First-principles data

Task: estimate the PBE+D3(BJ) result for the (0 1 0) face of GaB2N2As (space group Cm) (6.0 Å film) (remark: doubtful: the cells may differ in a second way, such as a distortion that only some of them made, so their differences needn't come from the stated change).
Answer: E_vac − E_CBM 3.59 eV

Q: What does TPSS give for the (10-10) face of hexagonal CdCsBr3 (13.7 Å film)?
A: The calculated VBM–CBM gap is 3.34 eV.
In the lab, bulk CdCsBr3 (P63/mmc) shows an optical gap of 4.1 eV (experimental value quoted from earlier work).

Task: estimate the r²SCAN result for InGaN2 (indium gallium nitride) (space group Pmc21) (remark: doubtful: it includes the strain energy of another functional's geometry).
Answer: formation energy -0.34 eV atom⁻¹

Task: estimate the vdW-DF-C09 result for the (0001) face of Cu2ZrP2 (copper zirconium phosphide) (space group P-3m1) (18.2 Å film).
Answer: work function φ 4.70 eV

Q: What does GGA-PBEsol give for intermetallic BaZn2Sn2 (space group P4/nmm)?
A: The unit cell dimension a is 4.723 Å, the lattice constant c is 11.07 Å, the ρ is 6.798 g cm⁻³, the avg. NN distance r_NN is 2.878 Å and the separation of the closest pair of atoms is 2.646 Å.
Measurements on it find a = 4.746, c = 11.33 Å (powder X-ray diffraction) and a density of 6.63 g/cm³ (CaBe2Ge2 type, measured density).

Task: estimate the PBEsol0 result for Mg3Zn3S5Se (space group P3m1).
Answer: calculated widest band gap in the vicinity of the Fermi level 3.591 eV and calculated HOMO-LUMO gap 3.591 eV

Task: estimate the GGA-PBEsol result for the (100) surface of CaSrO4 (space group I422) (9.7 Å film).
Answer: avg. NN distance r_NN 1.807 Å, film thickness (nucleus to nucleus) 7.941 Å and separation of the closest pair of atoms 1.484 Å

Q: What does GW (G0W0@PBE) give for MgO (magnesium oxide)?
A: The calculated VBM–CBM gap is 7.30 eV.
Measurements on it find a band gap of 8.0 eV (NaCl type).

Q: What does GGA-PBEsol give for CuAgIn2S4 (copper silver indium sulfide) (space group P-4m2)?
A: The unit cell dimension a is 3.950 Å and the lattice constant c is 11.42 Å.

Task: estimate the GGA-PBEsol result for In2AlGaS6 (indium aluminum gallium sulfide) (space group R3).
Answer: bulk modulus 85 GPa

Task: estimate the GGA-PBEsol result for the (0 1 0) face of PbSnS2 (lead tin sulfide) (space group Amm2) (8.1 Å film).
Answer: surface energy γ 0.36 J/m^2

Q: What does GGA-PBE give for the (001) surface of ZnP2O6 (space group C2/c) (7.1 Å film)?
A: The avg. NN distance r_NN is 1.584 Å, the film thickness (nucleus to nucleus) is 8.880 Å and the separation of the closest pair of atoms is 1.483 Å.

Task: estimate the GGA-PBEsol result for the (0 0 1) face of B-Ta2O5 (5.4 Å film).
Answer: surface energy γ 1.66 J/m^2

Q: What does r²SCAN give for the (0 1 0) face of intermetallic SnIn (space group C2/m) (10.1 Å film)?
A: The work function φ is 4.05 eV.

Task: estimate the r²SCAN result for MgZn2O3 (space group Cm).
Answer: volume 11.8 Å³/atom

Q: What does rev-vdW-DF2 give for the (11-20) face of ScInAl2N4 (scandium indium aluminum nitride) (space group R-3m) (6.2 Å film)?
A: The ionization potential (IP) is 4.81 eV.

Q: What does GGA-PBEsol give for the (11-20) face of hexagonal WN (space group P-6m2) (8.5 Å film)?
A: The surface energy γ is 2.02 J/m^2.

Q: What does GGA-PBE give for the (1 1 0) face of intermetallic RuRhAl2 (space group P4/mmm) (4.2 Å film)?
A: The DOS near E_F (about ±0.2 eV) is 0.990 states/eV per atom.

Q: What does LDA give for rhombohedral Sb (space group R-3m)?
A: The DOS near E_F (about ±0.4 eV) is 0.246 states/eV per atom.

Task: estimate the GGA-PBEsol result for N substituting for O (4-fold site) in Sr2NiMoO6 (space group I4/m) (8.33% N).
Answer: M_tot per cell 3 μ_B and largest single-site spin moment (m_max) 1.425 μ_B

Task: estimate the GGA-PBEsol result for the (0 1 0) face of monoclinic KO3Cl (8.4 Å film).
Answer: ionization potential (IP) 6.60 eV

Q: What does GGA-PBE give for the (11-20) face of GaAlO3 (gallium aluminum oxide) (space group R3c) (9.8 Å film) (remark: doubtful: it includes the strain energy of another functional's geometry)?
A: The surface energy γ is 1.57 J/m^2.

Q: What does GGA-PBEsol give for the (11-20) face of Sn4GeSeTe4 (space group R3m) (8.7 Å film)?
A: The calculated VBM–CBM gap is 0.50 eV.

Task: estimate the RPBE result for the (0 0 1) face of intermetallic PdAl (space group P213) (9.8 Å film).
Answer: DOS near E_F (about ±0.2 eV) 0.318 states/eV per atom

Q: What does r²SCAN+rVV10 give for a nanosheet of Zr2SSe2Te?
A: The ionization potential (IP) is 5.40 eV.

Task: estimate the rev-vdW-DF2 result for Nb.
Answer: DOS near E_F (about ±0.2 eV) 1.440 states/eV per atom and avg. Fermi velocity v_F 5.881 10⁵ m/s

Task: estimate the GGA-PBEsol result for the (1 1 0) face of intermetallic NiAg (space group Pm-3m) (17.0 Å film).
Answer: net magnetization 0.14 μB/atom

Task: estimate the GGA-PBE result for the (0001) face of C40 TaSi2 (space group P6422) (8.8 Å film).
Answer: avg. NN distance r_NN 2.602 Å, film thickness (nucleus to nucleus) 6.789 Å and separation of the closest pair of atoms 2.545 Å

Task: estimate the HSE06 result for a sheet of GeBi2Te4 (space group R-3m) (2 layers).
Answer: calculated VBM–CBM gap 1.10 eV
Experiment gives bulk GeBi2Te4 (R-3m) a band gap of 0.23 eV.

Task: estimate the GGA-PBEsol result for In incorporated on the Pb sublattice (site 1 of 5) in Pb5S3SeTe (space group R3m) (1 in 20).
Answer: energy of substitution 0.59 eV

Q: What does GGA-PBE give for a (100) film of NiGe (about 8 Å thick)?
A: The work function φ is 4.59 eV.

Task: estimate the LDA result for intermetallic HfZr3Ga2 (space group Fmm2).
Answer: DOS near E_F (about ±0.4 eV) 0.993 states/eV per atom